compound  space group  system  expt.  theory  result
orthorhombic Sn2PbBaO6  No. 25  -  -  r²SCAN  lattice parameter a 4.122 angstrom; lattice parameter b 8.226 angstrom; unit cell dimension c 4.121 angstrom; ρ 8.057 g cm⁻³; average nearest-neighbor distance 2.184 angstrom; shortest Pb nearest-neighbour distance 2.573 angstrom
Sc3Rh2Pt  P4/mmm  -2% biaxial strain in the (001) plane  -  r²SCAN  lattice parameter a 3.164 angstrom; average nearest-neighbor distance 2.777 angstrom
tetragonal PdV7  No. 139  -  -  r²SCAN  lattice parameter a 4.229 angstrom; unit cell dimension c 11.98 angstrom; ρ 7.173 g cm⁻³; average nearest-neighbor distance 2.551 angstrom
Ag7Pb3  C2/m  at 10 GPa  -  r²SCAN  lattice parameter a 15.31 angstrom; lattice parameter b 4.164 angstrom; unit cell dimension c 6.016 angstrom; ρ 12.21 g cm⁻³; average nearest-neighbor distance 2.912 angstrom; shortest Ag nearest-neighbour distance 2.904 angstrom
orthorhombic SnCr2Nb6  No. 44  -  -  r²SCAN  lattice parameter a 3.246 angstrom; lattice parameter b 9.588 angstrom; unit cell dimension c 9.765 angstrom; ρ 8.526 g cm⁻³; average nearest-neighbor distance 2.685 angstrom; shortest Nb nearest-neighbour distance 2.597 angstrom
SrLa2Te2F4  I4/mmm  -1% uniaxial strain along [001]  -  HSE06  lattice parameter a 4.244 angstrom; unit cell dimension c 21.02 angstrom; ρ 6.110 g cm⁻³; average nearest-neighbor distance 2.715 angstrom; shortest La nearest-neighbour distance 2.637 angstrom; first-shell La bond distance (max.) 2.637 angstrom
tetragonal Fe2B  No. 140  -2.4% biaxial strain in the (001) plane  unstrained Fe2B (I4/mcm): density = 7.43 g/cm³; unstrained Fe2B (tetragonal I4/mcm): a = 5.109, c = 4.249 Å (0 K)  PBEsol  lattice parameter a 4.868 angstrom; unit cell dimension c 4.230 angstrom; ρ 8.117 g cm⁻³; average nearest-neighbor distance 2.102 angstrom; shortest B nearest-neighbour distance 2.102 angstrom; first-shell B bond distance (max.) 2.115 angstrom
V10Ru  C2/m  -2% biaxial strain in the (001) plane  -  r²SCAN  lattice parameter a 11.97 angstrom; lattice parameter b 4.154 angstrom; unit cell dimension c 6.584 angstrom; ρ 7.063 g cm⁻³; average nearest-neighbor distance 2.498 angstrom; shortest V nearest-neighbour distance 2.452 angstrom
tetragonal AuNiAg2  No. 123  at 1.5 GPa  -  r²SCAN  lattice parameter a 2.820 angstrom; unit cell dimension c 7.739 angstrom; ρ 12.72 g cm⁻³; average nearest-neighbor distance 2.690 angstrom; shortest Ag nearest-neighbour distance 2.647 angstrom; first-shell Ag bond distance (max.) 2.917 angstrom
tetragonal Ni5Pt2Co  No. 139  +1.5% uniaxial strain along [001]  -  PBEsol  lattice parameter a 3.676 angstrom; unit cell dimension c 13.91 angstrom; ρ 13.12 g cm⁻³; average nearest-neighbor distance 2.480 angstrom; shortest Pt nearest-neighbour distance 2.599 angstrom; first-shell Pt bond distance (max.) 2.639 angstrom
orthorhombic MnCd3S3Se  No. 38  -1% biaxial strain in the (001) plane  -  PBEsol  lattice parameter a 4.078 angstrom; lattice parameter b 8.140 angstrom; unit cell dimension c 11.78 angstrom; ρ 4.818 g cm⁻³; average nearest-neighbor distance 2.476 angstrom; shortest S nearest-neighbour distance 2.403 angstrom
rhombohedral V2TaHfO6  No. 146  at 15 GPa  -  r²SCAN  lattice parameter a 5.030 angstrom; unit cell dimension c 14.50 angstrom; ρ 8.738 g cm⁻³; average nearest-neighbor distance 2.010 angstrom; shortest V nearest-neighbour distance 2.019 angstrom; first-shell V bond distance (max.) 2.091 angstrom
triclinic C4H6N2O4  No. 2  at 1 GPa  C4H6N2O4 (P-1): a = 5.503, b = 7.058, c = 8.272 Å (single crystal, 150 K, single-crystal X-ray diffraction, on the paper's own axes)  HSE06+D3  lattice parameter a 5.402 angstrom; lattice parameter b 6.962 angstrom; unit cell dimension c 8.060 angstrom; ρ 1.787 g cm⁻³; average nearest-neighbor distance 1.130 angstrom
rhombohedral ordered In0.25Al0.75P0.25Sb0.75  No. 160  -  -  r²SCAN  lattice parameter a 4.325 angstrom; unit cell dimension c 42.24 angstrom; ρ 4.309 g cm⁻³; average nearest-neighbor distance 2.580 angstrom
Tl2Ni3Se4  Fmmm  -  -  PBEsol  lattice parameter a 5.913 angstrom; lattice parameter b 10.54 angstrom; unit cell dimension c 12.10 angstrom; ρ 7.937 g cm⁻³; average nearest-neighbor distance 2.523 angstrom
tetragonal Pt8Nb  No. 139  -  -  r²SCAN  lattice parameter a 8.411 angstrom; unit cell dimension c 3.934 angstrom; ρ 19.73 g cm⁻³; average nearest-neighbor distance 2.753 angstrom
hexagonal Ni5Eu  No. 191  -  a = 4.911, c = 3.965 Å (experimental value quoted from Buschow), density = 8.96 g/cm³ (CaCu5 type, X-ray density from lattice constants)  PBEsol  lattice parameter a 4.874 angstrom; unit cell dimension c 3.889 angstrom; ρ 9.246 g cm⁻³; average nearest-neighbor distance 2.469 angstrom
Hf2FeIr2CoGa2  P-4m2  -  -  PBEsol  lattice parameter a 4.330 angstrom; unit cell dimension c 6.154 angstrom; ρ 14.33 g cm⁻³; average nearest-neighbor distance 2.655 angstrom
tetragonal CuAu6V  No. 123  -  -  PBEsol  lattice parameter a 4.053 angstrom; unit cell dimension c 7.972 angstrom; ρ 16.44 g cm⁻³; average nearest-neighbor distance 2.836 angstrom
monoclinic ordered MoSe0.25Te1.75  No. 6  -  -  r2SCAN+rVV10  lattice parameter a 6.087 angstrom; lattice parameter b 3.515 angstrom; unit cell dimension c 14.12 angstrom; ρ 7.455 g cm⁻³; average nearest-neighbor distance 2.677 angstrom; cell angle beta (conventional cell) 90.05 degrees
orthorhombic CuAg11Eu2  No. 26  -  -  PBE+U  lattice parameter a 5.731 angstrom; lattice parameter b 11.26 angstrom; unit cell dimension c 9.063 angstrom
tetragonal Ag2CaGeS4  No. 121  -1.5% uniaxial strain along [001]  -  HSE06  lattice parameter a 7.020 angstrom; unit cell dimension c 7.065 angstrom; ρ 4.356 g cm⁻³; average nearest-neighbor distance 2.396 angstrom; shortest S nearest-neighbour distance 2.211 angstrom; first-shell S bond distance (max.) 2.211 angstrom
AlB4NSb4  R3m  at 5 GPa  -  r²SCAN  lattice parameter a 3.613 angstrom; unit cell dimension c 45.12 angstrom; ρ 5.580 g cm⁻³; average nearest-neighbor distance 2.102 angstrom; mean distance between the Sb site and its first-shell neighbors 2.232 angstrom
MgZnGaAl2  I4mm  -  -  r²SCAN  lattice parameter a 3.986 angstrom; unit cell dimension c 11.31 angstrom; ρ 3.942 g cm⁻³; average nearest-neighbor distance 2.583 angstrom
Fe3Co4Ni5  Pmm2  +1% biaxial strain in the (001) plane  -  PBEsol  lattice parameter a 3.519 angstrom; lattice parameter b 3.520 angstrom; unit cell dimension c 10.31 angstrom; ρ 9.058 g cm⁻³; average nearest-neighbor distance 2.448 angstrom; shortest Fe nearest-neighbour distance 2.439 angstrom
α-KrF2  -  at 0.5 GPa  KrF2 (I4/mmm) at ambient pressure: a = 4.179, c = 6.489 Å (single crystal, 148 K, single-crystal X-ray diffraction); KrF2 (tetragonal) at ambient pressure: density = 3.24 g/cm³ (298 K)  HSE06+D3  lattice parameter a 4.182 angstrom; unit cell dimension c 6.536 angstrom; ρ 3.538 g cm⁻³; average nearest-neighbor distance 1.877 angstrom; shortest Kr nearest-neighbour distance 1.877 angstrom; first-shell Kr bond distance (max.) 1.877 angstrom
cubic CuCoRhW  No. 216  -  -  PBEsol  lattice parameter a 5.887 angstrom; ρ 13.32 g cm⁻³; average nearest-neighbor distance 2.549 angstrom
In3GaAs2Sb2  Amm2  -1% biaxial strain in the (010) plane  -  r²SCAN  lattice parameter a 4.350 angstrom; lattice parameter b 8.893 angstrom; unit cell dimension c 12.35 angstrom; ρ 5.611 g cm⁻³; average nearest-neighbor distance 2.621 angstrom; shortest In nearest-neighbour distance 2.628 angstrom
monoclinic Al5InSb6  No. 6  -0.5% biaxial strain in the (001) plane  -  PBEsol  lattice parameter a 7.583 angstrom; lattice parameter b 4.384 angstrom; unit cell dimension c 10.80 angstrom; ρ 4.532 g cm⁻³; average nearest-neighbor distance 2.672 angstrom; shortest Sb nearest-neighbour distance 2.640 angstrom
CuAu-ordered GaP0.5As0.5  -  -1% biaxial strain in the (001) plane  -  PBEsol  lattice parameter a 3.883 angstrom; unit cell dimension c 5.595 angstrom; ρ 4.829 g cm⁻³; average nearest-neighbor distance 2.378 angstrom; shortest As nearest-neighbour distance 2.423 angstrom; first-shell As bond distance (max.) 2.423 angstrom
rhombohedral Pd6Se  No. 166  -  -  r²SCAN  lattice parameter a 4.433 angstrom; unit cell dimension c 18.98 angstrom; ρ 11.06 g cm⁻³; average nearest-neighbor distance 2.631 angstrom
trigonal Mo2WS2Se2Te2  No. 156  -3% biaxial strain in the (0001) plane  -  r2SCAN+D3(BJ)  lattice parameter a 3.220 angstrom; unit cell dimension c 20.67 angstrom; ρ 7.628 g cm⁻³; average nearest-neighbor distance 2.534 angstrom; shortest Te nearest-neighbour distance 2.675 angstrom; first-shell Te bond distance (max.) 2.676 angstrom